[r²SCAN+U+rVV10] NdCrO3 in Pnma: bulk modulus B0 = 198 GPa
[r2SCAN] Pb2Sb2O7 in Ima2: bulk modulus B0 = 127 GPa
[r2SCAN] Ta4Ru in I4/m: bulk modulus B0 = 230 GPa
[LDA] β-InSe in P63/mmc: bulk modulus B0 = 30 GPa; vs measured: InSe (3-layer polytype, R3m): bulk modulus 35 GPa (ultrasonic measurement)
[r2SCAN] Zn2AlO2N in Cmc21: bulk modulus B0 = 164 GPa
[r²SCAN+U] CaCoTi(PO4)3 in R3c: bulk modulus B0 = 135 GPa
[r2SCAN] CaF2 in Pnma: bulk modulus B0 = 85 GPa; vs measured: bulk modulus 74 GPa (α-PbCl2 type, high-pressure phase, extrapolated to zero pressure)
[r2SCAN] Cd2ScSbO6 in P21/c: bulk modulus B0 = 181 GPa
[r2SCAN] SrPt6B4 in P-3m1: bulk modulus B0 = 180 GPa
[r2SCAN] ErPdP in Pnma: bulk modulus B0 = 130 GPa
[r2SCAN] MgAl6O10 in Cm: bulk modulus B0 = 207 GPa
[r2SCAN] MnPtSb6 in C2/m: bulk modulus B0 = 49 GPa
[r²SCAN+rVV10] Ca2Pd3Ge in R-3m: bulk modulus B0 = 104 GPa
[r2SCAN] Tm3Pd2Hg3 in P-62m: bulk modulus B0 = 87 GPa
[r²SCAN+rVV10] Zr2TiO6 in P42/mnm: bulk modulus B0 = 224 GPa
[r2SCAN] Mg2Rh5GeB2 in P4/mbm: bulk modulus B0 = 208 GPa
[r²SCAN+rVV10] Sc4ZrN4 in I4/m: bulk modulus B0 = 180 GPa
[r2SCAN] NaNi2S2 in P-3m1: bulk modulus B0 = 72 GPa
[r²SCAN+U] CaVSiO5 in P21/c: bulk modulus B0 = 130 GPa
[r2SCAN] Sc31TiAg32 in Im-3m: bulk modulus B0 = 89 GPa
[r2SCAN] La2CuAl7 in I4/mmm: bulk modulus B0 = 79 GPa
[r2SCAN] Fe3Ni8 in C2/m: bulk modulus B0 = 208 GPa
[PBEsol] B2 CoGa: bulk modulus B0 = 202 GPa
[r2SCAN] BaMn2As2 in I4/mmm: bulk modulus B0 = 50 GPa
[r2SCAN] Ta2Ni7 in C2/m: bulk modulus B0 = 250 GPa
[r2SCAN] YWN2 in P-1: bulk modulus B0 = 236 GPa
[r2SCAN] GaCrO3 in R-3: bulk modulus B0 = 235 GPa
[r2SCAN] Sr3Lu4O9 in R3: bulk modulus B0 = 127 GPa
[r²SCAN+rVV10] Ge3N4 in P31c: bulk modulus B0 = 187 GPa; vs measured: bulk modulus 178 GPa (α)
[r2SCAN] VB3 in C2/m: bulk modulus B0 = 275 GPa
[r²SCAN+U] MgNi4O8 in R-3m: bulk modulus B0 = 118 GPa
[r2SCAN] Y7CdZr8N16 in P-1: bulk modulus B0 = 213 GPa